Computed values

Calculations on Bi4O3(BO3)2 (P21/c, #14) with HSE06, corrected for spin-orbit coupling yield a calculated minimum direct band gap of 3.63 eV. In experiments on it, the band gap is 3.02 eV.

Calculations on strontium germanate (SrGeO3) (Pm-3m, #221) with B3LYP yield a V/N of 11.3 A^3/atom. Experimentally, SrGeO3 (C2/c) has a volume of 15.91 Å³/atom (293 K, diffraction).